Calculated properties

| Compound | Space group | System | lab value | Theory | Remark | Result |
|---|---|---|---|---|---|---|
| triclinic C₁₆H₁₂N₈Te₂ | P1̄ | - | - | HSE06+D3 | - | calculated smallest direct gap 2.784 eV |
| trigonal CaZrSeO₆ | P312 | (112̄0)-plane biaxial strain: -1.6% | - | r2SCAN | - | volume 13 A^3/atom |
| beta-cristobalite-type GeO2 | I-42d | - | GeO2 (P42/mnm): volume = 9.26 Å³/atom (diffraction) | B3PW91 | - | volume 17 A^3/atom |
| Ca3YNP2 | Immm | - | - | PBEsol | - | lattice parameter along the a axis 4.520 Å; lattice constant b 4.564 Å; length of lattice vector c 14.70 Å; D_calc 3.121 g/cm^3; mean nearest-neighbour distance 2.511 Å |
| orthorhombic Zr₄FeN₂ | Cmcm | alternating spin-up and spin-down (001) planes | - | HSE06 | - | electronic DOS in a window of about ±0.4 eV centered on the Fermi energy 0.363 states/eV per atom |
| orthorhombic Ni₂Zn | Immm | - | - | PBEsol | - | volume 11 A^3/atom |
| hexagonal FeNiAs | P6̄2m | magnetic moments in a 120° arrangement | - | optB86b-vdW | - | net magnetic moment μ 0.0 μ_B/atom |
| tetragonal ErPO₄ | I4₁/amd | - | - | PBEsol | - | net magnetic moment μ 0.5 μ_B/atom |
| TiPtS3Se | Pm | - | - | r2SCAN+rVV10 | - | bulk modulus B0 41 GPa |
| monoclinic C₄H₁₀N₁₂O₈ | C2/c | under an applied pressure of 6 GPa | - | r2SCAN+D3(BJ) | - | hole eff. mass (directional harmonic avg.) 1.929 m_e |
| TaWS₂Se₂ | - | freestanding sheet | - | MVS | - | electronic DOS in a window of about ±0.2 eV centered on the Fermi energy 0.399 states/eV per atom |
| Sc2Ni4SiGeC2 | Amm2 | - | - | HSE06 | - | heat of formation -0.4 eV atom⁻¹ |
| tetragonal Ta₂RuSi₂ | P4/mbm | - | - | PBEsol | - | VRH shear modulus G 132.4 GPa; Hill Young's modulus EH 333.9 GPa; elastic tensor component C11 418.9 GPa; elastic tensor component C12 172.8 GPa; elastic tensor component C13 146.4 GPa; elastic tensor component C33 342.8 GPa |
| BiNiO3 | Imma | - | BiNiO3 (triclinic distorted perovskite, P-1): band gap = 1.1 eV (powder, soft X-ray emission and absorption) | HSE06 | - | calculated band gap 0.0 eV |
| trigonal OsF₆ | P3̄1m | - | OsF6 (cubic, Im-3m): density = 4.1 g/cm³ (298 K) | r2SCAN+D3(BJ) | - | D_calc 5.434 g/cm^3; mean nearest-neighbour distance 1.853 Å; lattice parameter along the a axis 4.858 Å; length of lattice vector c 4.548 Å; average Os-site bond length (6 nearest neighbors) 1.853 Å |
| tetragonal V₂Cr₃ | I4/mmm | (001)-plane biaxial strain: -1% | - | r2SCAN | - | lattice parameter along the a axis 2.846 Å; length of lattice vector c 14.54 Å; D_calc 7.271 g/cm^3; mean nearest-neighbour distance 2.455 Å; shortest bond length from V to its first coordination sphere 2.479 Å; distance from V to its farthest first-shell neighbor 2.894 Å |
| monoclinic In₂PAs | Pm | - | - | PET-MAD-S 1.6 (machine-learned potential) | without LO-TO splitting | top zone-centre optical mode 313 cm-1 |
| monoclinic Pb₄Sn₂S₃Se₃ | Cm | (100)-plane biaxial strain: -0.5% | - | r2SCANh+SOC | - | calculated band gap 0.5 eV |
| monoclinic C₆H₄BCl₃N₂Se | C2/m | under an applied pressure of 4.5 GPa | C6H4BCl3N2Se (C2/m) at ambient pressure: volume = 14.43 Å³/atom (296 K, diffraction) | r2SCAN+D3(BJ) | - | volume 12 A^3/atom |
| monoclinic C₂H₆O₆ | P2₁/c | under an applied pressure of 6 GPa | C2H6O6 (P21/c): a = 6.121, c = 11.89 Å (298 K, powder X-ray diffraction, on the paper's own axes) | HSE06+D3 | doubtful: two programs disagree under rVV10 | lattice parameter along the a axis 5.782 Å |
| rhombohedral HgMg₄SSe₄ | R3m | - | - | r2SCAN | - | calculated band gap 1.3 eV |
| monoclinic C₁₀H₁₀F₆IN₂P | C2/m | - | - | rVV10 | doubtful | average electron effective mass 2.61 m_e |
| tetragonal EuFCl | P4/nmm | +2% axial strain in the [001] direction | - | PBEsol | - | largest local magnetic moment (spin contribution) 6.672 μB; elastic strain energy 1.086 meV atom⁻¹; uniaxial tensile stress (negative in compression) 1.003 GPa |
| LuNb2Al4 | I4/mmm | +1% biaxial strain in the (001) plane | - | PBEsol | - | volume 18 A^3/atom |